Crystal  Space group  System  observed  Functional  Remark  Result
CoCsO2  P2_12_12_1  -  -  DFT-HSE06  -  average volume per atom 18.1 Å3/atom
Mn3Ni2MgO8  Imm2  -  -  r2SCAN+U  -  average volume per atom 10.4 Å3/atom
TaGaO2  P-6m2  -  -  DFT-r2SCAN  -  formation energy -1.87 eV per atom
Re2MoNaO6  P-1  -  -  DFT-r2SCAN  -  volumetric mass density 8.86 g/cm3; signed distance to the hull of all other phases (positive above) 68 meV per atom; total density of states (TDOS) at EF 0.10 per eV per atom
Rh5AlFeCu5O13  P3m1  -  -  r2SCAN+U  -  net magnetisation per magnetic atom with non-collinear spins allowed 0.00 μ_B
FeAsO4  I4_1md  -  FeAsO4 (P21/c): ordered moment 4.01 μB (for Fe, 4.2 K, time-of-flight neutron powder diffraction)  r2SCAN+U  -  maximum atomic magnetic moment μ_max 3.95 μ_B; magnetic polarization J 0.00 T; ferromagnetic stabilization energy relative to the lowest competing magnetic order -91 meV per magnetic atom
RuTiS3  R-3  -  -  r2SCAN+rVV10  -  volumetric mass density 4.83 g/cm3; cohesive energy per atom 5.25 eV per atom
Cu4Li22O13  C2/m  -  -  DFT-r2SCAN  -  formation energy -1.75 eV per atom
V2In2Te5  P6_3/mmc  -  -  r2SCAN+rVV10  -  average volume per atom 30.5 Å3/atom
Sc4MnCo6Si  P-3m1  -  -  r2SCAN+rVV10  -  volumetric mass density 6.38 g/cm3; cohesive energy per atom 4.90 eV per atom
Mn2La2Ge2N  C2/m  -  -  DFT-r2SCAN  -  formation energy -0.91 eV per atom
La2Sr3As4  R3  -  -  DFT-r2SCAN  -  volumetric mass density 5.12 g/cm3; signed distance to the hull of all other phases (positive above) 74 meV per atom; cohesive energy per atom 4.25 eV per atom
HfBa3Se5  P-62m  -  -  DFT-r2SCAN  -  volumetric mass density 5.87 g/cm3; signed distance to the hull of all other phases (positive above) 243 meV per atom; cohesive energy per atom 4.69 eV per atom; total density of states (TDOS) at EF 0.06 per eV per atom
CuCd4O5  P21/c  -  -  r2SCAN+U  -  shear modulus 51 GPa; Young's modulus of elasticity 137 GPa
akimotoite (MgSiO3)  R-3  -  -  diffusion Monte Carlo on cohesion (with LDA's fixed nodes)  -  diffusion Monte Carlo cohesive energy 5.93 eV per atom
AuTiP  Pm  spin-restricted  -  r2SCAN+rVV10  -  formation energy -0.80 eV per atom
NiAs2S4  Pnma  -  -  r2SCAN+rVV10  -  formation energy -0.25 eV per atom
Ir2NiO6  P321  -  -  DFT-r2SCAN  -  bulk modulus 242 GPa
Mg2HfAs  Pm  -  -  r2SCAN+rVV10  -  formation energy -0.50 eV per atom
TiLa3O6  P-1  -  -  r2SCAN+U  -  volumetric mass density 6.34 g/cm3; signed distance to the hull of all other phases (positive above) 61 meV per atom
MnPoO3  Ibca  -  -  r2SCAN+U  -  average volume per atom 14.2 Å3/atom
Na2MnFe2P3O12  C2/c  -  -  a test of r2SCAN+U's magnetic order (no splitting calculated)  not an altermagnet  mean altermagnetic spin-splitting energy calculated with the HSE06 hybrid functional 0.000 eV
CoLiN  Pnma  -  -  DFT-r2SCAN  -  volumetric mass density 4.39 g/cm3; signed distance to the hull of all other phases (positive above) 14 meV per atom; cohesive energy per atom 3.95 eV per atom
Pd3Ni2  P4/nmm  -  -  DFT-r2SCAN  -  volumetric mass density 10.89 g/cm3; signed distance to the hull of all other phases (positive above) 11 meV per atom; cohesive energy per atom 4.33 eV per atom; total density of states (TDOS) at EF 0.77 per eV per atom